[GGA-PBEsol] Al2Ru [I4/mmm], +1% biaxial strain in the (001) plane: average volume per atom = 13.9 Å³ per atom
[GGA-PBE] HfZrMo2O8 [C222]: average volume per atom = 13.7 Å³ per atom
[rigid-ion Morse (force field)] Ti3Mg2O8 [P6_3mc], +1.5% uniaxial strain along [0001]: strain energy = 1.092 meV per atom, uniaxial stress σ (positive in tension) = 2.108 GPa
[rev-vdW-DF2] Pt (platinum), -1.5% biaxial strain in the (001) plane: density of states within about 0.2 eV of the Fermi energy = 1.810 states/eV per atom, ⟨vF⟩ = 4.175 10⁵ m/s, strain energy = 5.046 meV per atom, mean biaxial stress (tension positive) = -4.005 GPa
[LDA] zinc-blende Si0.5Ge0.5: calculated VBM–CBM gap = 0.44 eV; vs observed: Si0.5Ge0.5 (alloy, amorphous): optical gap 1.43 eV (film, hydrogenated a-Si,Ge:H, about 50 at.% Ge, magnetron sputtered, Tauc plot)
[GW (G₀W₀@PBE)] Mg3ZnO4 [P4/mmm]: calculated lowest direct bandgap = 5.676 eV
[GGA-PBE] Si2GeSn [P-4m2], -0.75% biaxial strain in the (001) plane: lattice constant a = 4.094 angstrom, lattice parameter c = 5.886 angstrom, mass density = 4.165 g cm⁻³, mean nearest-neighbour distance = 2.492 angstrom, shortest Si–neighbor distance in the first coordination shell = 2.461 angstrom, longest Si bond length in the first coordination shell = 2.584 angstrom
[GGA-PBEsol] Ge3Hf3N8 [Pm] (remark: doubtful: it includes the strain energy of another functional's geometry): ΔEf = -0.81 eV/atom
[PET-OMat-S (machine-learned potential)] CoKO2 [Cmme], +2% biaxial strain in the (110) plane: average volume per atom = 15.4 Å³ per atom; vs observed: unstrained CoKO2 (P4/nmm): volume 14.36 Å³/atom (diffraction)
[PET-OMat-S (machine-learned potential)] MnFePd3Ni3 [Amm2], +3% biaxial strain in the (001) plane, other dimensions held: strain energy = 23.94 meV per atom, mean biaxial stress (tension positive) = 9.061 GPa
[LDA] ZnHgCdSe3 [Imm2] (remark: without LO-TO splitting): maximum zone-center phonon frequency (no LO-TO splitting) = 211 1/cm
[PBE+D3(BJ)] ZrHf3S6Se2 [Cm], -2.4% biaxial strain in the (100) plane: lattice constant a = 24.37 angstrom, cell parameter along the b axis = 3.552 angstrom, lattice parameter c = 6.134 angstrom, mass density = 6.311 g cm⁻³, mean nearest-neighbour distance = 2.541 angstrom, shortest Hf–neighbor distance in the first coordination shell = 2.516 angstrom